formula & symmetry & case & functional & remark & result & measured \\
\hline
(110)-oriented CuInSn2 surface & P4/mmm, #123 & 4.5 Å thick & r2SCAN+SOC & doubtful & density of states within about 0.2 eV of the Fermi level 0.551 states/eV per atom & - \\
rhombohedral Bi2Te3 & R-3m & Ta substituting for Bi, 1 in 14 & rVV10 & doubtful: the moment doesn't fit the electron count, so bands are partly filled on this k-mesh & net spin moment of the cell 1.54 μB; largest spin moment on one atom 0.818 μB & - \\
Nb6WPt & I4/mmm, #139 & neutral niobium antisite on the platinum site (NbPt), 32-atom simulation cell & r2SCAN+SOC & - & density of states within about 0.4 eV of the Fermi level 0.788 states/eV per atom & - \\
Mg3IrAu2 & P4/mmm & (110) surface, 11.0 Å film & r2SCAN & - & density of states within about 0.2 eV of the Fermi level 0.374 states/eV per atom & - \\
Zr6ON3 & R3 & - & BLYP & - & density of states within about 0.4 eV of the Fermi level 0.449 states/eV per atom & - \\
MoSSe & Pmma, #51 & neutral sulfur vacancy defect (VS), 24-atom simulation cell & DD-PBE0 & - & calculated widest gap near the Fermi level 0.543 eV; calculated gap between filled and empty levels 0.543 eV & MoSSe (Janus 1H monolayer, P3m1): optical gap 1.75 eV (monolayer, 77 K, photoluminescence) \\
Ti2NbSb & P4/mmm, #123 & - & rev-vdW-DF2 & - & density of states within about 0.2 eV of the Fermi level 0.820 states/eV per atom; mean Fermi velocity 3.067 10⁵ m/s & - \\
GeAs2 & Pbam, #55 & ultrathin sheet, 1L & HSE06+D3(BJ) & - & mean electron mass 0.21 m_e & - \\
In2AlAsSb2 & P3m1, #156 & - & TM & - & calculated gap between filled and empty levels 0.000 eV & - \\
(010)-oriented Zr2Co2Al surface & Immm, #71 & 15.6 Å thick & HSE06 & - & work function 3.97 eV & - \\
(101)-oriented Y2RhAl4Ge2 surface & I4/mmm, #139 & 8.1 Å thick & r2SCAN+rVV10 & - & surface energy 1.61 J/m2 & - \\
Y5InTe4 & I4/m & (001) surface, 9.1 Å film & r2SCAN & - & work function 3.14 eV & - \\